Computed values

PBE gives a Sb$_\text{Ge}$ center in WGeSi [I4mm] (substitution level 1/9) a lattice constant a of 3.303 angstrom, a unit-cell edge length c of 8.167 angstrom, an average bond length at the dopant site (10 nearest neighbors) of 2.761 angstrom and an atomic volume change ΔΩ/Ω$_0$ of 2.049 %.
PBEsol gives Al<sub>2</sub>GaInSe<sub>6</sub> [P1] a VRH shear modulus G of 18.50 GPa, a Young's modulus E in the Hill approximation of 46.02 GPa, a highest Γ-point phonon frequency of the simulation cell of 402.0 cm⁻¹, an E$_{mix}$ (ref. GaAlSe$_3$ and InAlSe$_3$, both Cc) of 2.001 meV atom⁻¹, an isotropic Poisson ratio (VRH) of 0.244 and a polycrystalline longitudinal elastic wave velocity v$_l$ of 3.435 km s⁻¹.
GFN1-xTB (tight binding) predicts that Ga$_3$Al$_3$As$_2$P$_4$ [Cm] has an incompressibility of 63 GPa.
SevenNet-l3i5 (machine-learned potential) gives PbSO$_3$ (001) [Pnma] (film thickness 13.5 Å) a γ$_{surf}$ of 0.19 J/m^2.
In the lab, WS2 (P63/mmc) shows a smallest direct gap of 1.97 eV (roughly, as the A exciton's energy, at an unstated temperature, by spectroscopic ellipsometry, on exfoliated multilayer flakes). PW91 gives a free-standing 2D crystal of 2H-WS$_2$ (N = 3 layers) a calculated lowest direct band-gap energy E$_{dir}$ of 1.833 eV.
PBE gives cubic SrF$_2$ [Fm$\bar{3}$m] a calculated band gap of 7.04 eV.
MS2 predicts that GaSe [P6$_3$/mmc] has an average DOS within approximately ±0.2 eV of the Fermi level of 0.321 states/eV per atom.
PET-OMAD-S (machine-learned potential) predicts that Ag substituting for Pb in PbCdSe2 [R-3m] (1 in 7) has a substitution energy E$_{sub}$ of 1.24 eV.
r2SCAN+rVV10 predicts that a neutral Th$_\text{Co}$ center in ThCoSi$_3$ [I4mm] (supercell of 25 atoms) has an average DOS within approximately ±0.4 eV of the Fermi level of 0.508 states/eV per atom.
Experiment gives CaB6 (Pm-3m) a work function of 2.86 eV (Richardson constant 2.6 A/cm2K2). LDA gives CaB$_6$ (110) [Pm$\bar{3}$m] (film thickness 8.8 Å) a vacuum work function of 5.26 eV.
SevenNet-l3i5 (machine-learned potential) predicts that a neutral H$_\text{i}$ center in Ge [P$\bar{3}$m1] (36-atom supercell, referenced to the pure elements) has a formation enthalpy of 0.82 eV.
PBE0 gives an In$_\text{Si}$ center in wurtzite SiC (substitution level 1/18) (remark: doubtful) a cell spin magnetic moment of 0.491 μ_B and a max. atomic spin moment m$_s$ of 0.061 μ_B.
LDA predicts that a Sb$_\text{Te}$ center (site 1 of 2) in Al$_2$TeSe [P3m1] (substitution level 1/8) (remark: doubtful) has a cell spin magnetic moment of 0.002 μ_B and a max. atomic spin moment m$_s$ of 0.000 μ_B.
PBEsol gives rock-salt YSe (001) (film thickness 14.2 Å) an average DOS within approximately ±0.2 eV of the Fermi level of 0.440 states/eV per atom.
PBE gives L10 CoPt (110) (film thickness 9.4 Å) an average DOS within approximately ±0.2 eV of the Fermi level of 1.396 states/eV per atom and a max. atomic spin moment m$_s$ of 2.063 μ_B.
r2SCAN predicts that a Se$_\text{Cl}$ center in monoclinic KO$_3$Cl (substitution level 1/8) has a cell spin magnetic moment of 1 μ_B and a max. atomic spin moment m$_s$ of 0.200 μ_B.
PBE gives Al3GaSb4 [P-43m] an aggregate shear-wave velocity V$_S$ of 2.572 km s⁻¹ and a Debye temperature (elastic) of 273.1 K.
SevenNet-0+D3(BJ) (machine-learned potential) gives a sheet of Bi2Sb2SeTe5 [C2/m] (3 layers) an energy of cleavage of 0.40 J/m^2.
When bulk TiO2 (rutile, P42/mnm) is measured, the band gap is 3.0 eV (direct). r2SCAN gives rutile TiO$_2$ (110) [P4$_2$/mnm] (film thickness 13.0 Å) a calculated band gap of 2.48 eV.
PBEsol predicts that Ba$_2$SrSi$_6$ (11$\bar{2}$0) [P$\bar{3}$m1] (film thickness 4.0 Å) has a vacuum work function of 3.58 eV.
As measured, CdS (P63mc) has an electron affinity of 4.5 eV (n-type). PBE0@PBE predicts that wurtzite CdS (10$\bar{1}$0) (film thickness 10.9 Å) has an electron affinity of 3.96 eV.
PBEsol gives an O$_\text{S}$ center in MnS [R$\bar{3}$m] (substitution level 1/14) a cell spin magnetic moment of 0.000 μ_B and a max. atomic spin moment m$_s$ of 4.049 μ_B.
PBE+D3(BJ) gives a neutral Va$_\text{V}$ center in GaVTe$_4$ [P2/m] (supercell of 24 atoms) an average DOS within approximately ±0.4 eV of the Fermi level of 0.674 states/eV per atom, a spin polarization near E$_F$ of 0.71 %, a cell spin magnetic moment of 0.801 μ_B and a max. atomic spin moment m$_s$ of 1.302 μ_B.
revPBE gives a thin (110)-oriented layer of HfC (thickness t ≈ 14 Å) a calculated band gap of 0.00 eV.